Calculated properties

crystal, space group, system, method, remark, result, experiment
cubic cadmium antimonide CdSb₂, "Pa3̄, #205", -, PET-MAD-S 1.6 (machine-learned potential), -, incompressibility 42 GPa, -
monoclinic C₆H₈O₅, "P2/c, #13", under an applied pressure of 1 GPa, r2SCAN+D3(BJ), -, average volume per atom 8 Å³ per atom, "C6H8O5 (P2/c) at ambient pressure: volume 8.54 Å³/atom (203 K, diffraction)"
monoclinic C₈H₄N₂O₂, "P2₁/c, #14", -, LDA, -, electron effective mass m* 3.00 m_e, -
tetragonal Na₂MgSiSe₄, "I4̄2m, #121", constrained to the MgAg₂SiSe₄ lattice, GGA-PBEsol, doubtful, C44 -111.4 GPa, -
orthorhombic rhenium platinum oxide RePt₃O₆, "Cmmm, #65", -, PBEsol+U, -, average DOS within approximately ±0.2 eV of the Fermi level 0.491 states/eV per atom, -
monoclinic Pt₂Ta₂SiGe, "Pm, #6", -, r²SCAN, -, average DOS within approximately ±0.2 eV of the Fermi level 0.340 states/eV per atom, -
cubic intermetallic Mg₂NiCd, "Fm3̄m, #225", constrained to the Mg₂NiCu lattice, SCAN, -, magnetic moment per atom 0.0 Bohr magnetons per atom, -
monoclinic zinc aluminum tin nitride ZnAl₂SnN₄, "Cm, #8", -, PET-OMat-S (machine-learned potential), -, incompressibility 159 GPa, -